Simulation summary

crystal & symmetry & theory & result & experiment \\
\hline
orthorhombic MgBeO₂ & Pmn2₁, no. 31 & r2SCAN & mass density 3.27 g cm⁻³; energy above the convex hull of competing phases 99 meV per atom; E_coh per atom 5.67 eV per atom & - \\
monoclinic La₂NbO₄ & Cm, no. 8 & r2SCAN & computed band gap 0.0 eV & - \\
high quartz (silicon dioxide) & - & the RPA on two polymorphs & random-phase approximation (RPA) correction to the energy with respect to the initial structure 0.0 meV per atom; RPA energy relative to the starting structure 0.0 meV per atom; additional stabilization from the RPA relative to the starting structure 0.0 meV per atom & - \\
NaPF6 & Fm-3m & r2SCAN & average volume per atom 15 Å³/atom & volume = 13.79 Å³/atom (diffraction) \\
triclinic Mg₂TiNbO₅N & P1̄, no. 2 & HSE06 & computed smallest valence-to-conduction band separation at the same k-point 4.28 eV; computed SOC-corrected band gap 4.27 eV & - \\
cubic Sm₃Ir₃O₁₁ & Pn3̄, no. 201 & r2SCAN & mass density 9.79 g cm⁻³; energy above the convex hull of competing phases 28 meV per atom & - \\
VMoS4F & P-1 & r2SCAN+rVV10 & ΔH_f -1.3 eV per atom & - \\
LaNi6Si4 & P-6m2 & r2SCAN & elastic shear modulus 75 GPa; Young's modulus (Y) 197 GPa & - \\
orthorhombic CuFe₅N₄ & Pmm2, no. 25 & r2SCAN & largest atomic magnetic moment 3.12 μB; μ_0M_s 0.29 T; magnitude of the spin polarization at the Fermi level 17 %; ferromagnetic stabilization energy relative to the lowest competing magnetic order -488 meV per magnetic atom & - \\
tetragonal Ba₃Mo₂O₅Cl₂ & I4/mmm, no. 139 & HSE06 & ΔH_f -2.3 eV per atom & - \\
orthorhombic BaMnO₂ & Pnma, no. 62 & r2SCAN+U & mass density 5.43 g cm⁻³; energy above the convex hull of competing phases 8 meV per atom & - \\
Fe3Pt4 & R3 & r2SCAN & magnetic moment per atom 1.6 μB/atom & - \\